Computed values

| Formula | Symmetry | System | Theory | Remark | Magnetic moment per atom [μB/atom] | experiment |
|---|---|---|---|---|---|---|
| Co1 Mn1 Ni1 Pt1 | Pmmm | - | BLYP | - | 1.53 | - |
| Co1 Fe1 Mn1 Ni2 | Pc | m/n superlattice, m = 2, n = 2 | GGA-PBE | - | 1.73 | - |
| Cl2 Co1 | - | isolated sheet | r2SCAN meta-GGA | - | 1.00 | - |
| Gd1 O3 Sc1 | P3m1 | m/n superlattice, m = 1, n = 1 | GGA-PBE | - | 1.40 | - |
| Br2 Fe1 | - | isolated sheet, 180°-twisted bilayer with Br directly above non-interfacial Br | GGA-PBEsol | - | 1.33 | - |
| Mn1 S1 Te1 | P2/m | - | HSE06 hybrid DFT | - | 1.06 | - |
| MoRu2Co | P-6m2 | - | DFT-LDA | - | 0.24 | - |
| Cd2 Mn1 Ni1 S4 | P3m1 | m/n superlattice, m = 1, n = 1 | r2SCAN meta-GGA | - | 0.85 | - |
| Nb1 O8 Ta1 V2 | P-4m2 | m/n superlattice, m = 1, n = 1 | GGA-PBE | - | 0.32 | - |
| Co1 Cu1 Ni1 | P3m1 | - | GGA-PBEsol | - | 0.70 | - |
| cubic Laves phase HfCo2 | - | - | optB88-vdW | - | 0.12 | - |
| Br2 Co1 | - | isolated sheet | HSEsol | - | 1.00 | - |
| Co1 O2 | - | isolated sheet, two monolayers in the same orientation, oxygen above oxygen | HSE03 | - | 0.33 | - |
| Br2 Ni1 | - | isolated sheet | rSCAN | - | 0.67 | - |
| alpha-MnSO4 | - | - | PBE+U | - | 0.83 | - |
| Co1 Cu2 Ni2 Pt1 | P3m1 | m/n superlattice, m = 1, n = 1 | GGA-PBE | - | 0.48 | - |
| Co1 Mn1 Ni2 Pd2 Pt2 | Pmmm | m/n superlattice, m = 1, n = 1 | r2SCAN meta-GGA | - | 1.16 | - |
| S2 V1 | - | isolated sheet | r2SCAN meta-GGA | - | 0.33 | - |
| RuCoNi | P3m1 | - | GGA-PBEsol | - | 0.68 | - |
| Al1 In2 Mn1 O6 | P-3m1 | m/n superlattice, m = 2, n = 2 | RPBE | - | 0.37 | - |
| Co1 Mn1 Ni3 Pt3 | Pmm2 | m/n superlattice, m = 1, n = 1 | r2SCAN meta-GGA | - | 1.18 | - |
| Heusler Co2FeGe | - | - | DFT-LDA | - | 1.33 | saturation moment per atom = 1.525 μB (polycrystal, magnetometry) |
| Cu2Sb-type MnAlGe | P4/nmm | - | rSCAN | - | 0.72 | saturation moment per atom = 0.567 μB (Cu2Sb type, spontaneous moment) |
| Al1 Co1 Cu1 | P3m1 | - | DFT-LDA | - | 0.40 | - |
| Co1 Cu1 Ti2 | P4/nmm | - | GGA-PBEsol | - | 0.27 | - |
| Cr1 Fe1 Te2 | Pmmn | m/n superlattice, m = 2, n = 2 | GGA-PBEsol | - | 1.26 | - |
| Co1 Fe1 Ni1 | P3m1 | - | DFT-LDA | - | 1.57 | Fe0.333Co0.333Ni0.333 (alloy, Fm-3m): saturation moment per atom = 1.702 μB (5 K, SQUID magnetometry) |
| MnS2 | - | sheet, two layers, turned 180°, S over S | DFT-LDA | - | 0.91 | - |
| Eu2 Se1 Te1 | P4/mmm | - | GGA-PBEsol | - | 3.48 | - |
| FeCoPt2Pd2Ni2 | Pmmm | 2 + 2 superlattice | GGA-PBEsol | - | 1.04 | - |
| Co1 Cu2 Ni4 Pt1 | P3m1 | m/n superlattice, m = 2, n = 2 | GGA-PBEsol | doubtful: differences from other cells or methods may come from unequal k-meshes, smearings or other settings | 0.54 | - |
| S1 Se1 Te2 V1 W1 | P3m1 | m/n superlattice, m = 2, n = 2 | vdW-DF-C09 | - | 0.13 | - |